Simulation summary

Crystal  Space group  System  Theory  Remark  Result  lab value
La₄Y₂O₉(1 1 0) surface  C2/m  -  DFT (r2SCAN)  -  surface energy per unit area 0.96 J m⁻²  -
Gd3Ni2Pb  Pmmn  -  DFT (r2SCAN)  the magnetic order is undecided  magnetic moment per atom 0.00 Bohr magnetons per atom  -
Hf₆V₂Ge  C2/m  -  DFT (r2SCAN)  -  maximum on-site magnetic moment 2.20 Bohr magnetons; magnetization 0.00 T; absolute value of the spin polarization at E_F 0.00 %  -
SnGe  Pmma  -  DFT (r2SCAN)  -  heat of formation 0.07 eV/atom  -
Ti₆CuGa  I4/mmm  -  DFT (r2SCAN)  -  volume 16.0 Å3/atom  -
Mg₂MnRuN₄  P2/m  -  DFT (r2SCAN)  -  maximum on-site magnetic moment 2.74 Bohr magnetons; magnetization 0.00 T; absolute value of the spin polarization at E_F 0.00 %; min(E_non-FM) − E_FM -56 meV per magnetic atom  -
Ta6Ni7Sn7  R3  (11-23) surface, no spin  DFT (r2SCAN)  -  surface energy per unit area 1.89 J m⁻²  -
Hf₆Ni₂B  P-62m  treated as non-magnetic  DFT (r2SCAN)  -  heat of formation -0.26 eV/atom  -
alpha-MgH2  P42/mnm  -  DFT (r2SCAN)  -  heat of formation -0.27 eV/atom  formation enthalpy = -75.3 kJ/mol (298.15 K)
anatase-type ZrO2  I41/amd  -  r2SCANh  -  computed smallest valence-to-conduction band separation at the same k-point 5.60 eV; D_calc 4.78 g/cm^3  ZrO2 (monoclinic baddeleyite, P21/c): density = 5850 kg/m³ (298 K); ZrO2 (monoclinic, P21/c): smallest direct gap = 5.3 eV (electron energy loss spectroscopy)
TiMnSn₄  P6₂22  double counting: fixed, bands: r2scan, kelvin: 600  r2SCAN+DMFT at 600 K with a fixed double counting  -  magnetic-ion PDOS normalized to the total DOS at the poorer DMFT gap edge (0 when the gap is absent or determined by a wide band) 0.00 %  -
NiHfSe₄  P2  treated as non-magnetic  r2SCAN+rVV10  -  volume 21.1 Å3/atom  -